Relaxed structures from a DFT study of Ir on La's site in La2O3 (P-3m1)

They can include metastable forms and reference structures, such as a clean host or a free molecule. Learned potentials proposed many of the starting structures, and made any amorphous part.

A periodic cell (IrLa23O36, charge -2), relaxed in HSE06:
60
Lattice="7.8705 0 -6.1266 -3.9353 6.8161 -6.1266 3.9353 6.8161 6.1266" pbc="T T T"
O 3.958 6.773 -12.067
Ir 3.937 7.935 -10.245
O 3.923 9.121 -8.53
O 1.918 5.654 -8.334
O 5.968 5.705 -8.302
La 2.025 7.934 -7.766
La 5.845 7.987 -7.756
La 3.96 4.578 -7.689
O 5.645 3.589 -6.305
O 3.887 6.935 -6.235
O 5.82 10.16 -6.174
O 0.068 6.796 -6.134
O 2.027 10.228 -6.148
La 3.925 9.114 -4.652
La 3.899 2.324 -4.623
La -1.999 5.676 -4.584
La 1.91 5.725 -4.622
La 5.919 5.651 -4.632
La 7.879 8.994 -4.599
La 0.02 9.169 -4.643
La 5.941 12.465 -4.619
O 5.818 1.142 -4.143
O -1.88 7.994 -4.1
O 3.892 4.591 -3.987
O 5.88 7.935 -3.984
O 1.956 7.99 -3.964
O 7.875 11.236 -3.986
O 0.008 4.533 -3.903
O 7.91 4.866 -3.932
O 3.904 11.382 -3.938
O 3.964 2.274 -2.195
O 1.946 5.739 -2.201
O 5.887 5.696 -2.196
O -0.014 9.135 -2.192
O 3.929 9.105 -2.2
O 7.851 9.057 -2.157
O 0.016 2.3 -2.057
O 1.962 12.57 -2.072
O 9.894 5.747 -2.018
La 7.865 4.559 -1.619
La 3.921 4.567 -1.541
La 5.882 7.949 -1.524
La 1.951 7.987 -1.527
La 0.022 11.365 -1.475
La 3.925 11.366 -1.503
La 1.999 1.224 -1.381
La 0.028 4.57 -1.424
La 9.843 8.065 -1.36
O 2.27 3.604 -0.138
O 0.074 6.889 -0.037
O 3.966 6.886 0.027
O 7.713 6.852 0.009
O 1.975 10.187 -0.023
O 5.836 10.224 0.025
La 5.94 5.759 1.544
La 2.013 5.71 1.567
La 3.944 9.103 1.571
O 3.99 4.597 2.24
O 2.002 7.981 2.262
O 5.888 8 2.261

A periodic cell (IrLa23O36, charge -3, net moment 1 μB), relaxed in HSE06 with forces of up to 0.12 eV/Å left:
60
Lattice="7.8705 0 -6.1266 -3.9353 6.8161 -6.1266 3.9353 6.8161 6.1266" pbc="T T T"
Ir 3.919 7.9 -10.273
O 1.921 5.591 -8.358
O 5.997 5.731 -8.257
La 2.01 7.858 -7.78
La 5.822 7.994 -7.803
La 3.977 4.55 -7.649
O 3.872 9.207 -7.304
O 5.623 3.522 -6.275
O 0.043 6.692 -6.166
O 3.831 6.563 -6.119
O 6.206 10.287 -6.004
La 3.926 9.1 -4.776
La 1.931 5.693 -4.652
La 3.873 2.264 -4.595
La 5.851 5.595 -4.62
La -1.959 5.66 -4.568
La 7.857 9.008 -4.62
La 0 9.229 -4.649
La 6.032 12.395 -4.619
O 5.801 1.099 -4.098
O 5.833 7.918 -4.068
O -1.902 7.997 -4.103
O 1.953 8.01 -4.077
O 3.924 11.345 -4.065
O 0.005 4.489 -3.885
O 3.868 4.489 -3.933
O 7.98 11.234 -3.903
O 7.832 4.739 -3.811
O 3.894 9.097 -2.252
O 5.805 5.736 -2.211
O 1.926 5.765 -2.24
O 7.814 9.02 -2.178
O -0.022 9.087 -2.214
O 1.997 12.512 -2.154
O 3.96 2.214 -2.13
O 0 2.262 -2.034
O 9.807 5.744 -1.989
La 1.953 7.979 -1.56
La 3.914 11.331 -1.551
La 3.876 4.556 -1.503
La 7.776 4.703 -1.498
La 5.832 7.976 -1.55
La -0.006 11.369 -1.455
La 1.963 1.132 -1.393
La 0.058 4.542 -1.431
La 9.81 8.047 -1.378
O 2.162 3.662 -0.138
O 0.126 6.798 0.032
O 3.922 6.927 0.008
O 7.644 6.866 -0.04
O 2.004 10.155 -0.029
O 5.808 10.17 0.01
O 0.109 13.388 0.003
O 5.596 3.704 0.13
La 5.866 5.712 1.538
La 1.894 5.688 1.609
La 3.912 9.073 1.572
O 3.87 4.622 2.292
O 1.99 7.959 2.29
O 5.858 7.99 2.283

A periodic cell (IrLa23O36, charge -4), relaxed in HSE06:
60
Lattice="7.8705 0 -6.1266 -3.9353 6.8161 -6.1266 3.9353 6.8161 6.1266" pbc="T T T"
O 1.963 5.556 -8.381
O 5.926 5.743 -8.313
La 5.844 8.1 -7.859
La 3.964 4.484 -7.677
La 1.857 7.782 -7.673
O 3.769 8.959 -7.108
O 5.581 3.442 -6.292
O 0.067 6.609 -6.234
O 6.163 10.274 -6.132
O 3.826 6.347 -6.042
La 3.921 9.078 -4.754
La 1.958 5.64 -4.654
La 5.799 5.601 -4.693
La 7.875 9.032 -4.7
La 5.991 12.484 -4.664
La 3.956 2.202 -4.562
La -1.945 5.63 -4.633
La -0.042 9.281 -4.639
O -1.888 7.863 -4.156
O 5.861 7.907 -4.122
O 1.953 7.979 -4.118
O 3.972 11.336 -4.094
Ir 8.871 2.801 -3.959
O 7.751 4.502 -4.038
O 7.942 11.317 -3.984
O 5.751 0.989 -3.865
O -0.015 4.484 -3.905
O 3.903 4.451 -3.897
O 1.925 5.75 -2.27
O 5.924 5.692 -2.274
O 7.824 9.008 -2.296
O 3.933 9.058 -2.256
O 0.088 9.074 -2.216
O 2.031 12.503 -2.197
O 3.912 2.199 -2.068
O -0.023 2.271 -2.093
O 9.707 5.753 -2.113
La 7.845 4.407 -1.672
La 1.986 7.946 -1.585
La 5.889 7.923 -1.589
La 3.93 11.307 -1.582
La -0.065 11.393 -1.56
La 0.038 4.547 -1.467
La 3.916 4.557 -1.521
La 9.804 8.002 -1.456
La 1.891 1.125 -1.409
O 2.115 3.674 -0.296
O 0.025 13.331 -0.165
O 4 6.902 -0.07
O 0.161 6.785 0.004
O 7.769 6.984 0.01
O 2.047 10.157 -0.01
O 5.81 10.156 -0.033
O 5.612 3.717 0.09
La 1.903 5.628 1.545
La 5.938 5.726 1.478
La 3.932 9.062 1.524
O 3.96 4.718 2.204
O 1.995 7.953 2.208
O 5.866 7.99 2.275

A periodic cell (IrLa23O36, charge +6), relaxed in HSE06 with forces of up to 0.13 eV/Å left:
60
Lattice="7.8705 0 -6.1266 -3.9353 6.8161 -6.1266 3.9353 6.8161 6.1266" pbc="T T T"
O 5.247 8.325 -10.022
O 5.918 5.731 -8.427
O 1.817 5.827 -8.288
La 3.815 4.715 -7.748
O 3.934 9.084 -7.551
La 5.848 7.834 -7.461
La 1.892 8.057 -7.458
O 2.162 3.401 -6.104
O 7.835 6.413 -6.087
O -0.334 7.05 -6.084
O 7.857 0.749 -5.978
O 6.562 3.049 -5.984
O 4.126 6.577 -6.049
O 6.013 10.505 -6.05
Ir 7.872 2.274 -4.901
La 3.891 2.242 -4.701
La -1.919 5.654 -4.698
La 2.127 5.551 -4.626
La 5.989 5.757 -4.584
La 0.024 8.979 -4.582
La 3.934 9.086 -4.598
La 7.902 9.289 -4.625
La 5.792 12.528 -4.585
O 0.02 4.582 -4.117
O 4.134 4.488 -4.003
O 2.001 7.876 -4.016
O 5.95 8.021 -4.013
O 3.852 11.365 -4.014
O 7.819 11.558 -4.003
O 6.552 1.528 -3.896
O 7.884 3.792 -3.897
O 0 2.27 -2.399
O 3.973 2.231 -2.302
O 9.786 5.666 -2.3
O 2.057 5.528 -2.202
O 6.105 5.739 -2.16
O -0.052 8.885 -2.161
O 7.959 9.24 -2.201
O 1.794 12.495 -2.199
O 3.934 9.086 -2.112
La 1.968 1.142 -1.699
La -0.004 4.541 -1.698
La 9.844 7.949 -1.697
La 4.144 4.561 -1.623
La 2.019 7.811 -1.579
La 5.998 8.068 -1.579
La -0.087 11.171 -1.619
La 3.79 11.383 -1.579
La 7.998 4.552 -1.334
O 3.83 6.653 0.022
O 8.241 6.987 0.04
O 1.88 10.392 0.021
O 1.326 3.022 0.141
O 5.603 3.366 0.074
La 1.964 5.73 1.428
La 3.935 9.086 1.38
La 5.715 5.605 1.5
O 1.924 7.947 2.011
O 5.927 7.915 2.008
O 3.793 4.404 2.129

A periodic cell (IrLa23O36, charge +6, net moment 2 μB), relaxed in DD-RSH-CAM with forces of up to 0.23 eV/Å left:
60
Lattice="7.8705 0 -6.1266 -3.9353 6.8161 -6.1266 3.9353 6.8161 6.1266" pbc="T T T"
O 5.369 7.895 -9.924
O 5.891 5.516 -8.162
O 1.816 5.739 -8.204
La 3.762 4.618 -7.648
La 5.901 7.813 -7.477
La 1.838 7.951 -7.403
O 2.25 10.182 -6.401
O 5.754 10.153 -6.35
O 3.963 6.992 -6.164
O 7.734 6.795 -6.054
O -0.138 6.961 -6.136
O 7.846 0.319 -5.978
O 2.129 3.405 -6.013
O 6.561 2.777 -5.815
Ir 7.881 1.823 -4.885
La 3.984 2.279 -4.598
La 5.891 5.952 -4.559
La 7.897 9.158 -4.589
La -2.018 5.547 -4.525
La 2.003 5.598 -4.52
La -0.219 8.883 -4.515
La 3.855 9.141 -4.548
La 5.826 12.576 -4.453
O 7.908 4.504 -3.956
O 0.005 4.579 -3.958
O 4.095 4.577 -4.021
O 1.89 7.902 -3.958
O 5.872 8.104 -3.902
O 3.885 11.401 -3.924
O 7.743 11.416 -3.921
O 6.487 1.18 -3.742
O 7.946 3.328 -3.484
O 0.056 2.254 -2.319
O 9.924 5.712 -2.287
O 3.973 2.302 -2.207
O 6.038 5.826 -2.19
O -0.095 8.908 -2.203
O 1.793 12.487 -2.216
O 7.948 9.171 -2.107
O 2.043 5.537 -2.032
O 3.86 9.113 -2.037
La 1.986 1.105 -1.628
La 4.199 4.592 -1.602
La 9.892 7.954 -1.626
La -0.082 11.17 -1.618
La 0.016 4.446 -1.522
La 1.947 7.878 -1.541
La 5.922 8.107 -1.491
La 3.758 11.398 -1.495
La 7.989 4.772 -1.239
O 8.146 6.812 0.033
O 1.778 10.402 0.039
O 3.948 6.743 0.11
O 1.373 2.736 0.305
La 2.136 5.836 1.438
La 5.829 5.664 1.536
La 4.018 9.101 1.472
O 3.885 4.347 1.985
O 6.018 7.931 2.086
O 1.984 7.997 2.074

A periodic cell (IrLa23O36, charge +5, net moment 1 μB), relaxed in DD-RSH-CAM with forces of up to 0.14 eV/Å left:
60
Lattice="7.8705 0 -6.1266 -3.9353 6.8161 -6.1266 3.9353 6.8161 6.1266" pbc="T T T"
O 5.223 8.299 -9.947
O 5.899 5.732 -8.42
O 1.852 5.83 -8.314
La 3.804 4.652 -7.798
La 1.853 8.087 -7.618
La 6.039 7.797 -7.427
O 3.981 8.819 -7.077
O 2.166 3.45 -6.147
O 7.798 6.504 -6.144
O -0.245 7.022 -6.079
O 6.095 10.532 -6.12
O 7.782 0.714 -5.963
O 6.418 3.164 -6.006
O 4.079 6.543 -5.997
Ir 7.73 2.334 -4.959
La 3.905 2.294 -4.697
La -1.933 5.637 -4.709
La 0.104 9.011 -4.654
La 2.012 5.574 -4.61
La 3.982 9.082 -4.598
La 7.915 9.258 -4.634
La 5.832 12.607 -4.63
La 6.146 5.641 -4.478
O -0.016 4.552 -4.101
O 4.119 4.62 -4.089
O 2.041 7.893 -4.004
O 5.977 7.971 -4.015
O 3.886 11.366 -4.025
O 7.826 11.522 -4.001
O 6.365 1.546 -3.893
O 7.845 3.906 -3.843
O -0.036 2.255 -2.418
O 3.875 2.328 -2.302
O 9.8 5.639 -2.288
O 2.002 5.542 -2.213
O -0.015 8.911 -2.224
O 7.952 9.216 -2.224
O 1.85 12.526 -2.199
O 6.158 5.696 -2.114
O 3.965 9.092 -2.068
La 1.913 1.179 -1.661
La -0.028 4.491 -1.665
La 9.838 7.923 -1.671
La 4.12 4.624 -1.632
La 2.048 7.819 -1.581
La 6.019 8.029 -1.567
La -0.037 11.188 -1.635
La 3.84 11.402 -1.596
La 8.05 4.391 -1.411
O 5.549 3.383 0.004
O 3.85 6.634 -0.046
O 8.179 7.002 0.045
O 1.867 10.399 0.015
O 1.313 3.065 0.17
La 3.909 9.055 1.385
La 1.966 5.647 1.463
La 5.781 5.648 1.484
O 1.913 7.898 1.994
O 5.912 7.937 1.995
O 3.85 4.438 2.116

A periodic cell (IrLa23O36, charge +5, net moment 5 μB), relaxed in DD-RSH-CAM with forces of up to 0.16 eV/Å left:
60
Lattice="7.8705 0 -6.1266 -3.9353 6.8161 -6.1266 3.9353 6.8161 6.1266" pbc="T T T"
O 5.251 8.3 -10.002
O 5.901 5.737 -8.422
O 1.846 5.822 -8.316
La 3.805 4.656 -7.795
La 1.846 8.077 -7.61
La 6.046 7.81 -7.446
O 3.987 8.813 -7.102
O 7.792 6.515 -6.157
O 2.163 3.457 -6.146
O -0.235 7.028 -6.077
O 6.092 10.522 -6.127
O 7.738 0.716 -5.979
O 6.39 3.158 -6.005
O 4.072 6.565 -6.012
Ir 7.709 2.314 -4.95
La 3.908 2.301 -4.697
La -1.937 5.658 -4.709
La 2.009 5.57 -4.604
La 0.109 9.015 -4.638
La 3.985 9.084 -4.604
La 7.915 9.261 -4.634
La 5.828 12.606 -4.633
La 6.142 5.637 -4.491
O -0.021 4.562 -4.091
O 4.113 4.628 -4.075
O 2.05 7.883 -3.999
O 5.975 7.969 -4.014
O 3.886 11.366 -4.031
O 7.825 11.528 -4.002
O 6.354 1.531 -3.877
O 7.824 3.911 -3.863
O -0.025 2.267 -2.404
O 3.875 2.328 -2.298
O 9.795 5.639 -2.291
O 2.003 5.525 -2.198
O 0.008 8.914 -2.21
O 7.946 9.221 -2.228
O 1.849 12.523 -2.201
O 6.165 5.698 -2.118
O 3.97 9.089 -2.066
La 1.923 1.165 -1.671
La -0.046 4.506 -1.67
La 9.835 7.93 -1.671
La 4.135 4.624 -1.627
La 2.059 7.81 -1.575
La 6.019 8.026 -1.566
La -0.036 11.189 -1.629
La 3.835 11.392 -1.6
La 8.045 4.373 -1.436
O 5.559 3.376 0.011
O 3.851 6.634 -0.043
O 1.869 10.405 0.023
O 8.178 7.025 0.051
O 1.355 2.998 0.236
La 3.913 9.067 1.394
La 1.967 5.651 1.468
La 5.783 5.652 1.48
O 1.921 7.904 1.991
O 5.909 7.941 1.999
O 3.852 4.446 2.12

A periodic cell (IrLa23O36, charge +4, net moment 2 μB), relaxed in DD-RSH-CAM with forces of up to 0.11 eV/Å left:
60
Lattice="7.8705 0 -6.1266 -3.9353 6.8161 -6.1266 3.9353 6.8161 6.1266" pbc="T T T"
O 5.289 8.273 -10.022
O 5.907 5.723 -8.44
O 1.819 5.805 -8.291
La 3.809 4.69 -7.736
La 5.819 7.853 -7.55
La 1.881 8.069 -7.516
O 3.92 9.092 -7.199
O 2.153 3.417 -6.108
O 4.173 6.466 -6.072
O 7.86 6.482 -6.102
O -0.295 7.04 -6.122
O 6.102 10.567 -6.092
O 7.801 0.655 -5.965
O 6.451 3.07 -5.966
Ir 7.766 2.221 -4.837
La 3.94 2.244 -4.678
La -1.973 5.725 -4.691
La 3.968 9.072 -4.652
La 2.124 5.562 -4.636
La 6.019 5.676 -4.605
La 0.007 8.964 -4.583
La 7.918 9.277 -4.629
La 5.831 12.563 -4.611
O 0.003 4.618 -4.125
O 4.105 4.49 -3.98
O 2.027 7.887 -4.026
O 5.968 8.005 -4.021
O 3.865 11.34 -4.039
O 7.826 11.529 -3.982
O 7.896 3.869 -3.896
O 6.402 1.463 -3.834
O 0.078 2.33 -2.358
O 3.924 2.237 -2.299
O 9.836 5.721 -2.284
O 2.034 5.559 -2.213
O 6.091 5.722 -2.163
O -0.032 8.887 -2.172
O 7.957 9.216 -2.199
O 1.828 12.471 -2.245
O 3.959 9.077 -2.089
La 1.973 1.09 -1.707
La -0.03 4.591 -1.692
La 4.118 4.57 -1.62
La 2.025 7.829 -1.578
La 6.021 8.036 -1.586
La 9.897 7.996 -1.628
La -0.063 11.17 -1.626
La 3.809 11.367 -1.593
La 8.028 4.545 -1.435
O 3.829 6.644 0.003
O 8.201 6.964 0.01
O 1.865 10.402 -0.015
O 1.351 3.038 0.102
O 5.467 3.374 0.058
La 3.97 9.126 1.41
La 5.727 5.584 1.467
La 1.96 5.767 1.478
O 5.927 7.893 1.992
O 1.974 7.994 2.033
O 3.774 4.408 2.116

A periodic cell (IrLa23O36, charge +4, net moment 4 μB), relaxed in DD-RSH-CAM with forces of up to 0.13 eV/Å left:
60
Lattice="7.8705 0 -6.1266 -3.9353 6.8161 -6.1266 3.9353 6.8161 6.1266" pbc="T T T"
O 5.267 8.136 -10.029
O 5.927 5.679 -8.375
O 1.827 5.805 -8.238
La 3.814 4.678 -7.704
La 5.773 7.871 -7.606
La 1.889 8.098 -7.528
O 3.915 9.163 -7.208
O 2.16 3.4 -6.113
O 4.166 6.541 -6.061
O 7.885 6.45 -6.077
O -0.32 7.059 -6.115
O 6.119 10.64 -6.083
O 7.792 0.531 -6.019
O 6.453 2.964 -5.985
Ir 7.799 2.096 -4.934
La 3.97 2.245 -4.681
La -1.951 5.706 -4.658
La 2.109 5.568 -4.63
La 5.996 5.767 -4.646
La -0.051 9.005 -4.597
La 3.929 9.078 -4.646
La 7.911 9.292 -4.634
La 5.864 12.587 -4.554
O 0.026 4.599 -4.117
O 4.12 4.5 -4.023
O 1.991 7.893 -4.023
O 5.944 8.043 -4.025
O 3.868 11.345 -4.037
O 6.399 1.388 -3.862
O 7.936 3.789 -3.935
O 7.834 11.523 -3.934
O 0.048 2.287 -2.402
O 3.931 2.266 -2.308
O 9.814 5.714 -2.331
O 2.046 5.551 -2.209
O 6.126 5.726 -2.219
O -0.066 8.906 -2.165
O 7.944 9.206 -2.199
O 1.849 12.51 -2.237
O 3.93 9.076 -2.076
La 1.968 1.124 -1.694
La 0 4.528 -1.651
La 9.882 7.98 -1.674
La 4.153 4.592 -1.642
La 1.988 7.833 -1.6
La 6.003 8.047 -1.592
La -0.051 11.206 -1.609
La 3.803 11.376 -1.589
La 8.064 4.651 -1.308
O 3.858 6.636 0.002
O 8.176 6.887 -0.018
O 1.849 10.435 -0.016
O 5.438 3.385 0.053
O 1.299 3.096 0.274
La 2.013 5.776 1.425
La 3.983 9.116 1.393
La 5.739 5.609 1.486
O 5.951 7.911 1.996
O 1.964 8.007 1.993
O 3.817 4.438 2.154

A periodic cell (IrLa23O36, charge +3, net moment 3 μB), relaxed in DD-RSH-CAM:
60
Lattice="7.8705 0 -6.1266 -3.9353 6.8161 -6.1266 3.9353 6.8161 6.1266" pbc="T T T"
O 5.327 8.236 -10.004
O 5.922 5.683 -8.406
O 1.832 5.822 -8.311
La 3.801 4.676 -7.731
La 5.819 7.832 -7.562
La 1.904 8.084 -7.56
O 3.934 9.087 -7.178
O 2.121 3.441 -6.163
O 4.136 6.453 -6.08
O 7.829 6.482 -6.098
O -0.267 7.021 -6.099
O 6.117 10.576 -6.081
O 7.843 0.662 -5.994
O 6.492 3.101 -5.994
Ir 7.871 2.272 -4.898
La 3.971 2.234 -4.65
La 2.095 5.57 -4.627
La -1.953 5.729 -4.649
La 6.007 5.669 -4.608
La -0.061 9.004 -4.607
La 3.936 9.087 -4.638
La 7.903 9.253 -4.627
La 5.86 12.59 -4.609
O 0.002 4.586 -4.123
O 4.089 4.484 -3.983
O 1.997 7.896 -4.028
O 5.938 8.004 -4.028
O 3.873 11.363 -4.029
O 7.845 11.523 -3.983
O 6.441 1.493 -3.876
O 7.914 3.902 -3.876
O 0 2.273 -2.43
O 3.928 2.253 -2.282
O 9.826 5.694 -2.279
O 2.024 5.563 -2.202
O 6.094 5.726 -2.183
O -0.056 8.899 -2.183
O 7.945 9.196 -2.201
O 1.837 12.507 -2.201
O 3.936 9.089 -2.1
La 1.93 1.162 -1.64
La -0.002 4.5 -1.64
La 4.116 4.593 -1.604
La 2.001 7.839 -1.585
La 5.984 8.036 -1.584
La 9.88 7.972 -1.641
La -0.046 11.177 -1.604
La 3.821 11.389 -1.584
La 8.016 4.531 -1.435
O 5.489 3.416 0.044
O 3.892 6.668 -0.041
O 8.181 6.947 0.028
O 1.864 10.339 -0.038
O 1.408 3.051 0.133
La 3.936 9.088 1.389
La 5.746 5.625 1.499
La 1.916 5.666 1.478
O 1.931 7.931 2.003
O 5.939 7.929 2.004
O 3.808 4.442 2.144

A periodic cell (IrLa23O36, charge +2, net moment 2 μB), relaxed in DD-RSH-CAM with forces of up to 0.17 eV/Å left:
60
Lattice="7.8705 0 -6.1266 -3.9353 6.8161 -6.1266 3.9353 6.8161 6.1266" pbc="T T T"
O 5.301 8.239 -10.011
O 5.929 5.684 -8.415
O 1.837 5.812 -8.302
La 3.801 4.664 -7.723
La 5.842 7.821 -7.55
La 1.918 8.088 -7.619
O 3.946 9.073 -7.163
O 2.094 3.468 -6.191
O 4.162 6.426 -6.091
O 7.818 6.498 -6.118
O -0.307 7.015 -6.078
O 6.141 10.551 -6.095
O 7.807 0.555 -6.023
O 6.522 3.103 -5.98
Ir 7.874 2.273 -4.907
La -1.974 5.737 -4.652
La 3.942 9.092 -4.652
La 3.993 2.223 -4.614
La 2.092 5.574 -4.636
La 6.028 5.645 -4.582
La -0.071 9.026 -4.638
La 7.904 9.233 -4.621
La 5.898 12.623 -4.623
O 0.002 4.584 -4.135
O 4.083 4.484 -3.97
O 2.003 7.903 -4.041
O 5.937 7.999 -4.016
O 3.881 11.361 -4.031
O 7.849 11.499 -3.97
O 6.312 1.443 -3.862
O 7.922 4.028 -3.854
O -0.015 2.282 -2.428
O 3.899 2.259 -2.251
O 9.84 5.692 -2.263
O 2.019 5.585 -2.217
O 6.076 5.731 -2.161
O -0.054 8.904 -2.206
O 7.948 9.185 -2.191
O 1.858 12.504 -2.203
O 3.933 9.091 -2.108
La 1.896 1.171 -1.598
La 0.017 4.499 -1.634
La 4.093 4.598 -1.579
La 1.998 7.852 -1.592
La 5.979 8.034 -1.564
La 9.892 7.952 -1.621
La -0.035 11.188 -1.591
La 3.834 11.386 -1.589
La 8.011 4.517 -1.476
O 3.922 6.689 -0.07
O 5.486 3.423 0.035
O 8.162 6.958 0.029
O 1.857 10.312 -0.048
O 1.499 3.124 0.106
La 3.928 9.084 1.393
La 1.896 5.613 1.493
La 5.767 5.639 1.5
O 1.931 7.919 2
O 5.929 7.937 2.007
O 3.829 4.458 2.149

A periodic cell (IrLa23O36, charge +1, net moment 3 μB), relaxed in DD-RSH-CAM with forces of up to 0.13 eV/Å left:
60
Lattice="7.8705 0 -6.1266 -3.9353 6.8161 -6.1266 3.9353 6.8161 6.1266" pbc="T T T"
O 4.036 9.146 -8.62
O 5.905 5.762 -8.428
O 1.964 5.732 -8.244
La 3.959 4.564 -7.658
La 1.949 7.993 -7.743
La 5.953 7.938 -7.587
O 5.686 3.736 -6.26
O 5.829 10.132 -6.266
O 4.104 6.937 -6.172
O 2.118 10.14 -6.163
O 1.937 3.435 -6.071
O 0.003 6.829 -6.055
O 7.796 6.853 -6.118
La -2.029 5.613 -4.679
La 0.167 9.039 -4.654
La 3.92 2.355 -4.558
La 1.887 5.635 -4.572
La 5.865 5.693 -4.637
La 3.991 9.071 -4.606
La 7.896 9.077 -4.565
La 5.936 12.578 -4.573
Ir 8.675 2.757 -4.208
O 7.896 4.459 -4.051
O -2.074 8.033 -4.139
O 3.999 11.353 -3.96
O 5.651 1.094 -3.901
O -0.046 4.528 -3.939
O 3.907 4.613 -3.893
O 2.029 7.894 -3.94
O 5.936 7.953 -3.909
O 7.848 11.33 -3.948
O 9.821 5.686 -2.275
O 0.026 9.007 -2.287
O 5.942 5.662 -2.183
O 2.006 12.47 -2.206
O 0.005 2.265 -2.125
O 1.923 5.622 -2.05
O 3.952 9.08 -2.144
O 7.9 9.06 -2.137
O 3.845 2.352 -1.995
La -0.009 11.331 -1.577
La 1.902 1.054 -1.48
La -0.14 4.535 -1.491
La 3.991 4.634 -1.532
La 1.984 7.949 -1.52
La 9.87 7.928 -1.463
La 5.944 7.96 -1.522
La 3.977 11.346 -1.534
La 7.913 4.602 -1.429
O -0.026 13.295 -0.196
O 7.889 6.704 -0.08
O 3.917 6.82 0.018
O 1.927 10.224 0.021
O 1.692 3.301 0.342
La 5.983 5.694 1.54
La 2.071 5.796 1.498
La 3.969 9.101 1.538
O 3.987 4.528 2.035
O 2.002 7.976 2.199
O 5.927 7.951 2.194

A periodic cell (IrLa23O36, net moment 2 μB), relaxed in DD-RSH-CAM with forces of up to 0.18 eV/Å left:
60
Lattice="7.8705 0 -6.1266 -3.9353 6.8161 -6.1266 3.9353 6.8161 6.1266" pbc="T T T"
O 3.983 9.119 -8.556
O 5.911 5.761 -8.409
O 1.971 5.727 -8.259
La 1.977 8.006 -7.781
La 3.96 4.559 -7.663
La 5.916 7.971 -7.639
O 5.665 3.715 -6.261
O 4.08 6.933 -6.162
O 5.838 10.129 -6.233
O 2.097 10.159 -6.152
O 1.919 3.434 -6.082
O 7.816 6.86 -6.104
O -0.011 6.791 -6.03
La -2.005 5.624 -4.66
La 0.131 9.089 -4.658
La 3.906 2.348 -4.565
La 1.879 5.659 -4.576
La 5.856 5.691 -4.647
La 3.974 9.07 -4.601
La 7.894 9.053 -4.572
La 5.942 12.551 -4.593
Ir 8.75 2.797 -4.205
O -2.048 8.031 -4.153
O 7.892 4.47 -4.081
O 7.863 11.318 -3.95
O 3.999 11.351 -3.953
O 5.626 1.06 -3.939
O -0.036 4.515 -3.914
O 3.892 4.608 -3.901
O 2.013 7.912 -3.943
O 5.924 7.946 -3.909
O 9.816 5.689 -2.25
O 0.027 9.023 -2.269
O 5.931 5.642 -2.199
O 2.027 12.502 -2.179
O -0.015 2.266 -2.117
O 1.921 5.639 -2.081
O 7.892 9.047 -2.141
O 3.945 9.073 -2.145
O 3.863 2.337 -2.034
La 0.004 11.352 -1.572
La 7.906 4.548 -1.483
La 3.962 4.608 -1.525
La 1.968 7.945 -1.524
La 5.931 7.934 -1.52
La 9.864 7.922 -1.454
La 3.975 11.35 -1.53
La 1.897 1.102 -1.43
La -0.107 4.526 -1.441
O -0.025 13.292 -0.178
O 7.852 6.719 -0.079
O 3.93 6.804 0.003
O 1.942 10.211 0.018
O 1.842 3.375 0.215
La 2.075 5.735 1.504
La 3.95 9.098 1.547
La 6 5.716 1.55
O 4.031 4.56 2.09
O 1.997 7.96 2.203
O 5.908 7.973 2.21

A periodic cell (IrLa23O36, charge -1, net moment 1 μB), relaxed in DD-RSH-CAM with forces of up to 0.19 eV/Å left:
60
Lattice="7.8705 0 -6.1266 -3.9353 6.8161 -6.1266 3.9353 6.8161 6.1266" pbc="T T T"
O 3.953 6.848 -12.084
Ir 3.944 7.99 -10.326
O 3.939 9.048 -8.559
O 1.908 5.695 -8.349
O 5.933 5.704 -8.329
La 3.935 4.561 -7.689
La 1.991 7.96 -7.669
La 5.882 7.964 -7.653
O 5.615 3.599 -6.291
O 3.886 6.942 -6.216
O 2.042 10.121 -6.187
O 5.791 10.148 -6.185
O 1.932 3.448 -6.107
O 0.058 6.855 -6.113
La 3.923 2.339 -4.632
La -1.993 5.645 -4.592
La 1.918 5.715 -4.582
La 5.923 5.651 -4.602
La 7.866 9.008 -4.582
La 0.008 9.148 -4.629
La 3.916 9.107 -4.619
La 5.891 12.471 -4.62
O 5.915 1.164 -4.096
O -1.958 7.98 -4.05
O 3.898 4.596 -3.957
O 5.873 7.931 -3.966
O 7.846 11.271 -4.01
O -0.004 4.544 -3.91
O 7.927 4.854 -3.944
O 1.952 7.982 -3.93
O 3.897 11.382 -3.94
O 3.974 2.263 -2.236
O 1.93 5.723 -2.163
O 5.926 5.682 -2.156
O -0.027 9.126 -2.192
O 3.926 9.114 -2.167
O 7.853 9.053 -2.177
O 0.005 2.309 -2.095
O 1.961 12.583 -2.09
O 9.912 5.732 -2.049
La 7.898 4.515 -1.655
La 3.929 4.552 -1.536
La 5.887 7.945 -1.53
La 1.946 7.978 -1.525
La 0.036 11.356 -1.51
La 3.925 11.384 -1.515
La 1.998 1.244 -1.425
La -0.011 4.566 -1.44
La 9.841 8.046 -1.416
O 2.315 3.543 -0.129
O -0.014 6.902 -0.064
O 3.988 6.876 0.032
O 1.963 10.228 -0.016
O 7.802 6.884 0.062
La 2.033 5.693 1.559
La 5.941 5.784 1.552
La 3.941 9.11 1.558
O 4.01 4.583 2.223
O 1.995 7.968 2.225
O 5.893 8.015 2.234
